optB86b-vdW gives NiPSe3 (space group C2/m) ((001) biaxial strain, ε = +3.6%) (remark: not the ground state) a net spin moment of 0.33 μB per atom.

HSE06 gives SnMn2S4 (space group Cmmm) (+0.75% shear, axes [010] and [100]) a net spin moment of 0.00 μB per atom.

LAK gives VO2(R) (uniaxial strain ∥ [110]: +1%) a net spin moment of 0.33 μB per atom.

PBEsol gives PbRhCl6 (space group R-3m) (on the lattice of BaRhCl6) a net spin moment of 0.11 μB per atom.

LDA predicts that Ru5Al2 (space group R-3m) has a net spin moment of 0.20 μB per atom.

PBEsol predicts that FeZrCa2O6 (space group Fm-3m) (constrained to the Ba2ZrFeO6 lattice) has a net spin moment of 0.20 μB per atom.

r2SCAN+rVV10 predicts that LiNiRhTa (space group I-4m2) (constrained to the TaRhNiCu lattice) has a net spin moment of 0.00 μB per atom.

r2SCAN predicts that ZnNi2FeN (space group P4/mmm) has a net spin moment of 0.54 μB per atom.

As measured, unstrained AlFe3 (Fm-3m) has a saturation moment per atom of 1.3 μB. r2SCAN gives D03-ordered AlFe3 ((111) biaxial strain, ε = +2.4%) a net spin moment of 1.89 μB per atom.

PBEsol predicts that NiMg2N2 (space group Fmmm) (remark: doubtful: it relaxed to a cell whose proportions differ from the given one's by over 8%) has a net spin moment of 0.00 μB per atom.

optB86b-vdW predicts that Mn4Cs2Se3S (space group Amm2) (remark: not the ground state) has a net spin moment of 0.54 μB per atom.

HSE06 predicts that Rh4Eu2AsP3 (space group Amm2) (remark: doubtful: the cell isn't fully relaxed) has a net spin moment of 1.49 μB per atom.

MS-PBEl predicts that NdHI2 (space group P63/mmc) has a net spin moment of 0.75 μB per atom.

r2SCAN-L predicts that Ga2Co2LaB (space group P4/mmm) has a net spin moment of 0.28 μB per atom.

PBEsol predicts that Fe6AlGaGe4 (space group Immm) has a net spin moment of 0.72 μB per atom.

PBEsol predicts that Ni4Pt2CoFe (space group C222) has a net spin moment of 0.98 μB per atom.

r2SCAN gives Ir3Fe (space group Fmmm) a net spin moment of 0.89 μB per atom.

HSE12s gives L10 PdMn (space group P4/mmm) a net spin moment of 0.00 μB per atom.

PBEsol+SOC gives Ta2Ti3C2N3 (space group P-6m2) a net spin moment of 0.05 μB per atom.

When unstrained Co (P63/mmc) is measured, the saturation moment per atom is 1.7 μB (0 K). HSEsol gives hcp Co (uniaxial strain ∥ [1-100]: +2%) (remark: doubtful: the cells may differ in a second way, such as a distortion that only some of them made, so their differences needn't come from the stated change) a net spin moment of 2.03 μB per atom.

r2SCAN+rVV10 predicts that NiIrCo3 (space group Cm) has a net spin moment of 1.46 μB per atom.

PBEsol+SOC predicts that CuZnBa4O6 (space group C2/m) has a net spin moment of 0.08 μB per atom.

MS0 predicts that Mn4CdMgTe6 (space group P3m1) (remark: not the ground state) has a net spin moment of 1.67 μB per atom.

SCAN predicts that K2CrOCl5 (space group Cm) has a net spin moment of 0.11 μB per atom.

LDA predicts that MoCs2OF5 (space group I4mm) (under biaxial strain of -3.6% in the (001) plane, other dimensions fixed) has a net spin moment of 0.11 μB per atom.

optB88-vdW predicts that TaCo3 (space group Fmmm) has a net spin moment of 0.51 μB per atom.

r2SCAN predicts that Mn2EuP2 (space group P-3m1) has a net spin moment of 3.20 μB per atom.

rev-vdW-DF2+U+SOC gives GdPd2In (space group Immm) a net spin moment of 1.81 μB per atom.

HSE06 predicts that GaGd3O (space group Pm-3m) (-3.6% strain along the [001] axis, no transverse cell relaxation) (remark: not the ground state) has a net spin moment of 4.49 μB per atom.

In the lab, unstrained Fe3Sn (P63/mmc) shows a saturation moment per atom of 1.7 μB (single crystal, 2 K, SQUID magnetometry). PBEsol gives D019 Fe3Sn (space group P63/mmc) (+2.4% biaxial strain in the (0001) plane, other dimensions held) a net spin moment of 1.72 μB per atom.

When TiCo2Sn (Fm-3m) is measured, the saturation moment per atom is 0.472 μB (Heusler, L2_1). PBEsol gives Heusler TiCo2Sn (space group Fm-3m) a net spin moment of 0.50 μB per atom.

r2SCAN predicts that SrCr2C2 (space group I4/mmm) (-1% biaxial strain in the (001) plane) has a net spin moment of 0.75 μB per atom.